Computed values

Crystal; Symmetry; System; Functional; Result; lab value
NiCu4; C2/m; -3% biaxial strain in the (001) plane; EAM (force field); atomic volume 11 Å3/atom; -
AlBiSb₂Te₆; R3m, rhombohedral; -; r²SCAN+D3(BJ); atomic volume 32 Å3/atom; -
ordered Ge₀.₁₂₅Si₀.₈₇₅; Cm, monoclinic; P = 1 GPa; GGA-PBEsol; "d_max from Si to its first coordination shell 2.389 Å; ΔV/V0 -1.069 %"; -
Cu₂MgO₃; Pmmn, orthorhombic; (001) biaxial strain, ε = -1.5%; GGA-PBEsol; atomic volume 10 Å3/atom; unstrained Cu2MgO3 (Pmmn): volume = 9.94 Å³/atom (diffraction)